First-principles data

compound  space group  case  functional  remark  result  lab value
rock-salt CaS  -  missing calcium atom (V_Ca)  r²SCAN with HSE06 band edges  -  (2-/-) thermodynamic transition level above the valence band edge 1.01 eV; (2-/-) thermodynamic transition level below the conduction band edge 2.40 eV  -
AgGaGeS4  I-4, No. 82  silver antisite on the gallium site (Ag_Ga)  HSE06  -  (0/+) thermodynamic transition level above the valence band edge 0.47 eV; (0/+) thermodynamic transition level below the conduction band edge 2.60 eV; (-/0) thermodynamic transition level above the valence band edge 0.81 eV; (-/0) thermodynamic transition level below the conduction band edge 2.26 eV; (2-/-) thermodynamic transition level above the valence band edge 1.39 eV; (2-/-) thermodynamic transition level below the conduction band edge 1.68 eV  -
GaAlO2(0001) surface  R-3m, No. 166  outermost layer half a layer of Ga, subsurface O  r²SCAN  -  outward shift δz of outer Ga atoms with respect to mid-slab -0.38 Å  -
BaCoGe  P4/nmm  -  r²SCAN+rVV10  -  E_exf per unit area 40.9 meV/Å²; exfoliation energy 115 meV per atom; Fermi-level DOS of the isolated layer 0.69 per eV per atom; work function W of the 2D sheet 2.74 eV; monolayer total magnetic moment 0.39 μB per formula unit  -
Gd2S3-type Y2O3  -  sulfur substitutional on oxygen (S_O), Wyckoff 4c, x = 0.03, y = 0.25, z = 0.39, in the chemical potential limit that most favors the defect  r²SCAN with HSE06 band edges  further charges may be stable  formation energy E_f of the defect with charge +4 for a Fermi level at the top of the valence band -2.02 eV; formation energy E_f of the defect with charge +3 for a Fermi level at the top of the valence band -0.32 eV; formation energy E_f of the defect with charge +2 for a Fermi level at the top of the valence band 0.21 eV; formation energy E_f of the defect with charge 0 for a Fermi level at the top of the valence band 2.88 eV  -
Li2CaGeO4  I-42m, No. 121  nickel substitutional on lithium (Ni_Li)  r²SCAN with HSE06 band edges  -  300 K emission peak width (FWHM) for capture of a VBM hole by the 0 charge state 0.67 eV  -
Al2MoO6  P42/mnm, No. 136  fluorine substitutional on oxygen (F_O), 4f site at (0.3, 0.3, 0)  r²SCAN with HSE06 band edges  further charges may be stable; Its formation energy is below zero at every Fermi level, so either the crystal takes up this defect in bulk, or a competing phase that would limit it isn't listed  (0/+) thermodynamic transition level above the valence band edge 1.65 eV; (0/+) thermodynamic transition level below the conduction band edge 0.56 eV  -
Zn2OS(110) surface  I-42d, No. 122  outermost layer Zn, subsurface OS  r²SCAN  -  surface energy σ 0.71 J m⁻²  -
orthorhombic In2W3O12(100) surface  -  outermost layer O, subsurface O and WO, from the bulk band edges  HSE06  -  EA 3.44 eV  -
CaCu3O4(111) surface  Pm-3n, No. 223  outermost layer half a layer of Ca, subsurface Cu3O4  r²SCAN  -  surface energy σ 1.26 J m⁻²  -
NiGe2  Cmce, No. 64  neutral missing germanium atom (V_Ge), 8e site (0.25, 0.24, 0.25), under Ge-rich conditions  r²SCAN  -  formation enthalpy 0.22 eV  -
β-Ga2O3  C2/m  F on O's site next to a vacancy of O  HSE06  -  complex binding energy ((F_O-V_O) (q = +3) from F_O (q = +1) + V_O (q = +2), isolated defects minus complex) -0.70 eV; complex binding energy ((F_O-V_O) (q = +1) from F_O (q = +1) + V_O (q = 0), isolated defects minus complex) 0.33 eV  -
Zr2O(AsO4)2  C2/m  (100) surface, ending in ZrO3 over O, from the bulk band edges  HSE06  -  ionization energy 8.38 eV  -
UAu2Al(010) surface  Pnma, No. 62  outermost layer UAl, subsurface Au  r²SCAN  -  vacuum work function 3.33 eV  -
UNiGa  P-62m, No. 189  -  r²SCAN  -  mean atomic volume 17.3 A^3/atom  volume 17.32 Å³/atom (diffraction)
inverse spinel Zn2SnO4  Imma  -  r²SCAN  -  mean atomic volume 11.6 A^3/atom  -